According to r2SCAN, cobalt palladium antimonide (CoPd2Sb8) in P-1, #2 has a density of states N(E) averaged over approximately E_F ± 0.4 eV of 0.400 states/eV per atom.
At the MACE-MPA-0 (machine-learned potential) level, the Ti-Nb-W-Cu compound Ti4NbW3Cu4 in P-1, #2 shows an enthalpy of formation of -0.1 eV per atom.
According to PBEsol, NaCaYF6 in P3 (remark: doubtful) has a hole eff. mass (directional harmonic avg.) of 4.328 m_0.
At the PBEsol level, MgCeNi2P2 in P-3m1 shows an enthalpy of formation of -0.9 eV per atom.
According to PBEsol, a sheet of GeBiSbTe4 (remark: doubtful) has an IP of 5.1 eV.
According to rMS-RPBEl, strontium selenide (Sr2Se3) in P-1, #2 has an enthalpy of formation of -1.6 eV per atom.
At the LDA level, the Ta-Rh-Ni compound Ta4RhNi in I422, #97 shows a density of states N(E) averaged over approximately E_F ± 0.2 eV of 0.825 states/eV per atom.
At the HSE06 level, the Pt-Co-Ni compound PtCo3Ni in R3m, #160 (-1.5% uniaxial strain along [010]) (remark: doubtful: the cell isn't fully relaxed) shows a magnetization M of 1.5 μ_B/atom.
At the r2SCAN+rVV10 level, Sb4S3 in R-3m shows a lattice constant a of 4.024 angstrom, a c-axis length of 39.59 angstrom, a mass density of 5.233 g/cm^3 and an average nearest-neighbor distance of 2.768 angstrom.
At the vdW-DF3-opt1 level, gold germanide (Au8Ge) in I4/mmm, #139 shows an enthalpy of formation of 0.0 eV per atom.
According to SevenNet-0 (machine-learned potential), Au2SiTe3 in Cm, #8 has an enthalpy of formation of -0.1 eV per atom.
According to OFR2, Bi2GeSe4 in R-3m, #166 has a density of states N(E) averaged over approximately E_F ± 0.2 eV of 0.443 states/eV per atom.
At the HSE06 level, lead selenide (Pb2Se3) in R-3c, #167 (+0.5% biaxial strain in the (0001) plane) shows a calculated E_gap of 0.0 eV.
According to rVV10, C22H25Br2NO2S2Sn in P-1, #2 has a mass density of 1.808 g/cm^3, an average nearest-neighbor distance of 1.223 angstrom, a lattice constant a of 9.117 angstrom, a cell parameter along the b axis of 9.172 angstrom, a c-axis length of 15.99 angstrom and an average of the 4 shortest interatomic distances from the Sn site of 2.165 angstrom.
According to LDA, Ga2In2NSb3 in R-3m, #166 has a volume of 21 Å3/atom.
At the rMS-RPBEl level, hexagonal close-packed nickel shows a calculated E_gap of 0.0 eV. As measured, Ni (Fm-3m) has a band gap of 0 eV (a metal, no gap).
According to vdW-DF, In5N3Sb2 in R3m, #160 (remark: doubtful) has a density of states N(E) averaged over approximately E_F ± 0.2 eV of 0.301 states/eV per atom.
According to PBEsol, Cu3PSSe3 in Cm has an enthalpy of formation of -0.2 eV per atom.
At the HSE06+D3 level, ScOI (scandium oxyiodide) in C2/m, #12 shows a calculated E_gap of 3.1 eV.
According to MACE-MPA-0 (machine-learned potential), the Mn-Pt-In compound Mn2PtIn3 in P4/mmm, #123 has a G_VRH of 29.06 GPa, an aggregate Young's modulus Y (VRH) of 77.26 GPa, an elastic tensor component C11 of 100.0 GPa, an elastic tensor component C12 of 58.51 GPa, an elastic tensor component C13 of 65.41 GPa and an elastic tensor component C33 of 101.8 GPa.
According to MACE-MPA-0 (machine-learned potential), the Ni-Cu compound Ni4Cu3 in I4/mmm, #139 (+1.5% biaxial strain in the (001) plane, other dimensions held) has a strain energy per atom of 5.304 meV atom⁻¹ and an average in-plane normal stress (+ tensile, − compressive) of 4.792 GPa.
At the HSE06 level, strontium yttrium hydride (SrY2H8) in P4/mmm, #123 shows a calculated E_gap of 0.4 eV.
At the HSE06 level, Co3NP in Cmcm, #63 shows a calculated E_gap of 0.0 eV.
According to r2SCAN, the V-Pt-Zn compound VPt3Zn2 in P4/mmm, #123 (+0.8% biaxial strain in the (001) plane) has a relative change in the (001) interplanar spacing of -0.972 %.
At the PBEsol level, NaFeF3 (sodium iron trifluoride) in Cmcm, #63 (-1% uniaxial strain along [010]) shows a density of states N(E) averaged over approximately E_F ± 0.2 eV of 0.662 states/eV per atom, a spin polarization near E_F of -100 %, a maximum local spin moment of 3.646 μ_B, a strain energy per atom of 0.344 meV atom⁻¹ and a uniaxial stress σ (positive in tension) of -0.594 GPa. Measurements on unstrained NaFeF3 (Pnma) find an ordered moment of 4.246 μB (for Fe, 2 K, neutron powder diffraction).
According to PBEsol, Pb2CdSnTe4 in Cmmm has a softest optical mode frequency at q = 0 (negative if unstable) of 22.61 cm-1, a reflectivity at 589 nm of 68.98 %, a n(589 nm) of 4.838, an extinction coefficient at 589 nm of 5.321, a n(193 nm) of 1.270 and an extinction coefficient at 193 nm of 1.901.
According to HSE06@PBE, gallium aluminum nitride (Ga3AlN4) in P3m1, #156 (+0.8% uniaxial strain along [0001]) has a calculated direct band gap of 3.504 eV. In the lab, Ga3AlN4 (alloy, P63mc) shows a band gap of 3.95 eV (film, 106 nm, 300 K, spectroscopic ellipsometry).
At the rVV10 level, C23H11F5O2S2 in P-1, #2 (at 1 GPa) shows a softest optical mode frequency at q = 0 (negative if unstable) of 40.28 cm-1.
According to r2SCAN, AgCu2O10S2 in C2/m, #12 has a n(589 nm) of 1.100, an extinction coefficient at 589 nm of 0.781, a n(193 nm) of 1.771 and an extinction coefficient at 193 nm of 0.109.
At the HISS level, the Sr-Cu-Sn compound SrCu4Sn2 in I4/mcm, #140 shows a calculated E_gap of 0.0 eV.
According to r2SCAN+rVV10, the Mg-Zr-Mo compound MgZr2Mo in P4/mmm, #123 has a volume of 20 Å3/atom.
At the TM level, Na2VS2F in C2/m (at 16 GPa) shows a magnetization M of 0.0 μ_B/atom.